compound; space group; observed; theory; volume [Å³ per atom]
BaSr2Ga2; Cmc2_1; -; r2SCAN+rVV10; 38
silver antimony sulfide; Fdd2; AgSbS2 (C2/c): volume = 23.17 Å³/atom (diffraction); DFT (r2SCAN); 22